Simulation summary

* Sr3Fe2O5Br2 (space group I4/mmm): r²SCAN mean atomic volume 17.0 Å^3/atom; vs observed: volume = 16.56 Å³/atom (diffraction)
* K2TiF6 (space group Fm-3m): PBE0 mean atomic volume 16.7 Å^3/atom; vs observed: K2TiF6 (P-3m1): volume = 14.63 Å³/atom (diffraction)
* BeMgK2P2 (space group #72): r²SCAN ΔHf -0.62 eV atom⁻¹
* Be4MgO5 (space group #36): r²SCAN K0 198 GPa
* CrBeF5 (space group #5): r²SCAN+U total magnetic moment per atom 0.00 μB/atom
* Ti5As6 (space group #36): r²SCAN density ρ 5.62 g/cm³, formation energy with respect to competing phases 32 meV/atom, atomisation energy per atom 4.63 eV atom⁻¹, electronic DOS g(EF) 0.58 per eV per atom
* ScBi (space group P63/mmc), no spin: r²SCAN K0 63 GPa
* LaKO2 (space group #194): PBE calculated energy gap 3.72 eV